Calculated properties

zincblende SeZn, biaxial ε$_{∥}$ = +1%, (001) plane by DFT-PBEsol => volume 22.6 Å³ per atom [experimental value: unstrained SeZn (F-43m): volume = 22.55 Å³/atom (diffraction)]
ordered Sc$_{0.5}$In$_{0.5}$N (No. 156), biaxial ε$_{∥}$ = -1%, (0001) plane by revPBE+D3(BJ)-ATM => energy relative to the unstrained cell 1.923 meV/atom, mean in-plane stress, positive in tension -2.137 GPa
wurtzite SZn by PBE0@PBE => computed smallest direct gap 4.200 eV [experimental value: band gap = 3.91 eV (2H, 2 K, gap at Gamma)]
W4Mo3 (Fmm2) by EAM (force field) => shear modulus (Hill average) 143.1 GPa, Young's modulus (Hill average) 369.4 GPa, Poisson's ratio (Hill average) 0.290, longitudinal speed of sound in a polycrystal 5.616 km/s, transverse speed of sound in a polycrystal 3.053 km/s, elastic Debye temperature 404.1 K
GeSi3O8 (Cmmm), +1.5% biaxial strain in the (001) plane by DFT-PBEsol => mean electron effective mass 0.41 electron masses
TaNbCN (P3m1), +0.5% biaxial strain in the (0001) plane by DFT-PBE => volume 11.0 Å³ per atom
ordered Ba$_{0.5}$Sr$_{0.5}$RuO$_{3}$ (No. 225) by DFT-HSE06 => computed band gap 0.00 eV
In2GaAl3N6 (P3m1) by PET-OMAD-S+D3(BJ) (machine-learned potential) => shear modulus (Hill average) 153.4 GPa, Young's modulus (Hill average) 376.9 GPa, elastic constant C11 453.8 GPa, elastic constant C12 143.4 GPa, elastic constant C13 87.44 GPa, elastic constant C33 540.4 GPa
hexagonal NbSi$_{2}$, [1$\bar{1}$00] axis strained uniaxially by +1.5% by DFT-PBEsol => lattice constant a 4.819 Å, lattice constant c 6.553 Å, density 5.684 g/cm³, mean distance to the nearest neighbour 2.570 Å, shortest distance from Nb to its first shell of neighbours 2.600 Å, longest distance from Nb to its first shell of neighbours 2.856 Å [experimental value: unstrained NbSi2 (CrSi2 type (C40), P6222): a = 4.785, c = 6.576 Å (X-ray diffraction); unstrained NbSi2 (hexagonal, P6222): density = 5.6 g/cm³]
ordered Ta$_{0.5}$Nb$_{0.5}$N (No. 44) by PET-MAD-S 1.6 (machine-learned potential) => volume 10.9 Å³ per atom
α-CdO$_{4}$S (No. 31), [001] axis strained uniaxially by -1.5% by DFT-PBE => longest distance from O to its first shell of neighbours 1.505 Å, mean transverse strain 0.321 %
BiSb3SeTe5 (Cm) by PBE+D3(BJ) => volume 31.1 Å³ per atom